Ti-Tl compound Ti2Tl3 in Fdd2 / r²SCAN / density of states N(E) averaged over approximately EF ± 0.2 eV: 0.646 states/eV per atom
uranium monobismuthide (UBi) in Fm-3m / HISS / density of states N(E) averaged over approximately EF ± 0.2 eV: 0.060 states/eV per atom / spin polarization near the Fermi level: 70.13 % / max. atomic spin moment ms: 2.876 μ_B; vs experiment: ordered moment 3 μB (for U)
W2Si3Ge in Amm2, -2.4% [100] uniaxial strain / LAK / density of states N(E) averaged over approximately EF ± 0.2 eV: 0.075 states/eV per atom
Ti2RuRhCo2Al2 in P-4m2 / PBEsol+SOC / density of states N(E) averaged over approximately EF ± 0.2 eV: 0.481 states/eV per atom / max. atomic spin moment ms: 0.431 μ_B / magnitude of the largest atomic orbital magnetic moment: 0.016 μ_B
indium cobalt sulfide InCoS2 in R-3m / mBEEF / density of states N(E) averaged over approximately EF ± 0.2 eV: 0.354 states/eV per atom / average electron speed at the Fermi level: 3.764 10⁵ m/s
Mo2CrNiN in P4/mmm / MN15-L / density of states N(E) averaged over approximately EF ± 0.2 eV: 0.939 states/eV per atom
W-Fe-Ni compound WFe3Ni4 in I4/mmm, at a pressure of 4 GPa / r²SCAN / density of states N(E) averaged over approximately EF ± 0.2 eV: 0.617 states/eV per atom / spin polarization near the Fermi level: -16.83 % / max. atomic spin moment ms: 2.929 μ_B
Nb-Ru compound Nb7Ru in Im-3m, +1.5% [001] uniaxial strain / AM05 / density of states N(E) averaged over approximately EF ± 0.2 eV: 1.122 states/eV per atom
lanthanum cobalt germanide LaCoGe in P4/nmm, -2.25% (001) biaxial strain / HSE06 / density of states N(E) averaged over approximately EF ± 0.2 eV: 0.440 states/eV per atom / spin polarization near the Fermi level: 0.36 % / max. atomic spin moment ms: 0.852 μ_B
Mn-Pd-Co compound MnPd2Co in I4/mmm / r²SCAN / density of states N(E) averaged over approximately EF ± 0.2 eV: 0.546 states/eV per atom / average electron speed at the Fermi level: 4.477 10⁵ m/s / spin polarization near the Fermi level: -51.27 % / max. atomic spin moment ms: 4.088 μ_B / local orbital moment on the most magnetic species: 0.011 μ_B
U-Co-Ga compound UCoGa in P-62m, +1.6% (0001) biaxial strain / r²SCAN (remark: doubtful) / density of states N(E) averaged over approximately EF ± 0.2 eV: 0.660 states/eV per atom / spin polarization near the Fermi level: 4.37 % / max. atomic spin moment ms: 1.830 μ_B / strain energy: 3.800 meV atom⁻¹ / average in-plane stress (tensile positive): 2.465 GPa
Nb-Mn compound Nb8Mn in I4/mmm / PBEsol / density of states N(E) averaged over approximately EF ± 0.2 eV: 1.157 states/eV per atom / polycrystalline shear modulus in the Voigt-Reuss-Hill approximation: 31.72 GPa / Hill-averaged Young's modulus: 90.17 GPa / stiffness matrix element C11: 277.8 GPa / stiffness matrix element C12: 140.8 GPa / stiffness matrix element C13: 149.9 GPa
lanthanum osmium iridium silicide La2OsIrSi4 in Amm2 / OFR2 / density of states N(E) averaged over approximately EF ± 0.2 eV: 0.433 states/eV per atom
Y-Pd-Al compound YPd2Al in P63/mmc / r²SCAN / density of states N(E) averaged over approximately EF ± 0.2 eV: 0.548 states/eV per atom / polycrystalline shear modulus in the Voigt-Reuss-Hill approximation: 39.39 GPa / Hill-averaged Young's modulus: 105.8 GPa / stiffness matrix element C11: 174.5 GPa / stiffness matrix element C12: 99.01 GPa / stiffness matrix element C13: 78.48 GPa
hafnium niobium nitride HfNb3N2 in P4mm / optB86b-vdW / density of states N(E) averaged over approximately EF ± 0.2 eV: 0.665 states/eV per atom
yttrium nickel silicide YNi3Si2 in P6/mmm / r2SCAN+rVV10 / density of states N(E) averaged over approximately EF ± 0.2 eV: 0.664 states/eV per atom